Simulation summary

Q: What does DFT-PBEsol give for Al1 Co4 Mo1 [F-43m]?
A: The density is 8.684 g/cm³, the mean distance to the nearest neighbour is 2.421 Å, the lattice constant a is 6.498 Å and the mean distance from the Al site to its 16 nearest neighbours is 2.723 Å.

Q: What does DFT-PBEsol give for Nb1 Ta1 W2 [P2/m] (-3% uniaxial strain along [100])?
A: The density of states within about 0.2 eV of the Fermi level is 0.657 states/eV per atom, the energy relative to the unstrained cell is 11.12 meV/atom and the uniaxial stress, positive in tension is -7.913 GPa.

Task: estimate the PET-OMAD-S+D3(BJ) (machine-learned potential) result for ScInGaAlS6 [R3] (-0.5% biaxial strain in the (11-20) plane).
Answer: volume 18.7 Å³ per atom

Task: estimate the DFT (LDA) result for 2H-copper aluminum dioxide.
Answer: elastic constant C33 635.2 GPa, elastic constant C44 40.44 GPa, Poisson's ratio (Hill average) 0.306, longitudinal speed of sound in a polycrystal 7.713 km/s, transverse speed of sound in a polycrystal 4.078 km/s and elastic Debye temperature 637.4 K

Experimentally, ZrO2 (monoclinic, P21/c) has a smallest direct gap of 5.3 eV (electron energy loss spectroscopy).
Q: What does DFT (r2SCAN) give for ferroelectric orthorhombic zirconium(IV) oxide?
A: The calculated smallest direct gap is 4.515 eV.

Measurements on unstrained SiC (P63mc) find a volume of 10.34 Å³/atom (diffraction).
Q: What does PET-MAD-S 1.6+D3(BJ) (machine-learned potential) give for 2H-SiC [P63mc] (-3% uniaxial strain along [1-100])?
A: The volume is 10.0 Å³ per atom.

Q: What does optB88-vdW give for cassiterite (tin(IV) oxide) (+1.6% uniaxial strain along [001], other dimensions held)?
A: The lowest optical phonon at the zone centre (negative if imaginary) is 65.66 cm⁻¹.

Q: What does DFT-PBEsol give for ScInGa2O6 [P-3m1] (-2% biaxial strain in the (0001) plane)?
A: The lattice constant a is 3.244 Å, the lattice constant c is 12.12 Å, the density is 5.940 g/cm³, the mean distance to the nearest neighbour is 1.970 Å, the shortest distance from O to its first shell of neighbours is 1.873 Å and the longest distance from O to its first shell of neighbours is 2.173 Å.

Task: estimate the DFT-PBEsol result for B20 CoGe [P213] (+5.4% shear strain between [001] and [110]).
Answer: energy relative to the unstrained cell 10.45 meV/atom and shear stress 5.152 GPa

Task: estimate the DFT (r2SCAN) result for ZrSi5C2Ge4 [Cm] (remark: doubtful).
Answer: density of states within about 0.4 eV of the Fermi level 0.068 states/eV per atom

As measured, SiO2 (amorphous) has an electron mass of 0.5 m_e (film, tunnelling effective mass, thermally grown thin oxide, Fowler-Nordheim tunnelling).
Task: estimate the RPBE result for silicon(IV) oxide (SiO2) [I4/mcm].
Answer: mean electron effective mass 0.47 electron masses

Q: What does MACE-MPA-0 (machine-learned potential) give for Hf1 Ni6 Ti1 [P-6m2]?
A: The formation energy is -0.47 eV per atom.

Q: What does GFN1-xTB (tight binding) give for C8 Pb1 Si7 [P3m1] (at 20 GPa) (remark: without LO-TO splitting)?
A: The highest zone-center phonon frequency is 995 cm⁻¹.

Q: What does GFN1-xTB (tight binding) give for Co1 Ni1 Si4 [R-3m] (+2% biaxial strain in the (10-10) plane)?
A: The volume is 14.5 Å³ per atom.

Experimentally, LiFeO2 (tetragonal, I41/amd) has an ordered moment of 4.5 μB (for Fe, 77 K).
Task: estimate the DFT-PBEsol result for lithium iron dioxide (LiFeO2) [I4_1/amd] (remark: doubtful).
Answer: largest spin moment on one atom 3.527 μB

Q: What does DFT-PBE give for In2 P1 Sb1 [P3m1]?
A: The volume is 31.3 Å³ per atom.

Q: What does SevenNet-l3i5 (machine-learned potential) give for GeSc2Se2Te2 [I-4m2]?
A: The formation energy is -0.97 eV per atom.

Task: estimate the PET-OMAD-S (machine-learned potential) result for double perovskite Cs2AgSbCl6 [Fm-3m] (-1% uniaxial strain along [001]).
Answer: energy relative to the unstrained cell 0.336 meV/atom and uniaxial stress, positive in tension -0.370 GPa

Q: What does DFT (LDA) give for In2SeS [Pmn21]?
A: The mean electron effective mass is 0.31 electron masses.

Q: What does DFT (r2SCAN) give for As1 B4 P2 Sb1 [Pmm2] (-1% uniaxial strain along [001])?
A: The lowest optical phonon at the zone centre (negative if imaginary) is 143.0 cm⁻¹.

As measured, CsMnF3 (Pm-3m) has an ordered moment of 4.77 μB (for Mn, 10 K, neutron powder diffraction).
Q: What does DFT (r2SCAN) give for cubic perovskite caesium manganese fluoride (remark: not the ground state)?
A: The largest spin moment on one atom is 4.637 μB.

Q: What does DFT-PBEsol give for Hf1 N5 Nb2 Ta2 [Amm2]?
A: The volume is 10.7 Å³ per atom.

Task: estimate the DFT (LDA) result for Nb1 Sb1 Te4 [P-6m2] (+1.2% uniaxial strain along [1-100]).
Answer: volume 27.3 Å³ per atom

Q: What does PBE+D3 give for Mg3 S4 Se4 Zn5 [Pm] (+1.5% uniaxial strain along [010], other dimensions held)?
A: The mean electron effective mass is 0.16 electron masses.

Task: estimate the PET-MAD-S 1.6 (machine-learned potential) result for Pt3 Ru7 [Amm2].
Answer: bulk modulus 284 GPa

Q: What does HSE06@PBE give for Al6 As1 N5 [R32]?
A: The calculated smallest direct gap is 1.347 eV.

Task: estimate the GFN1-xTB (tight binding) result for Al3 As2 B1 P2 [P3m1].
Answer: volume 19.2 Å³ per atom

Q: What does HSE06@PBE give for Cd1 Pb1 S1 Se1 [P3m1]?
A: The calculated smallest direct gap is 1.947 eV.

Task: estimate the BLYP result for Cd1 S5 Zn4 [R3m].
Answer: formation energy -0.87 eV per atom

When SnO (P4/nmm) is measured, the volume is 17.48 Å³/atom (diffraction).
Task: estimate the rev-vdW-DF2 result for tin(II) oxide (SnO) [Pmn2_1].
Answer: volume 19.0 Å³ per atom

Task: estimate the LDA+U result for titanium orthosilicate (TiSiO4) [Cmmm].
Answer: transverse speed of sound in a polycrystal 5.721 km/s and elastic Debye temperature 911.3 K

Q: What does DFT-PBEsol give for Al1 Ga3 N2 P2 [Cm] (-2.4% uniaxial strain along [010])?
A: The density of states within about 0.2 eV of the Fermi level is 0.058 states/eV per atom, the energy relative to the unstrained cell is 5.189 meV/atom and the uniaxial stress, positive in tension is -4.336 GPa.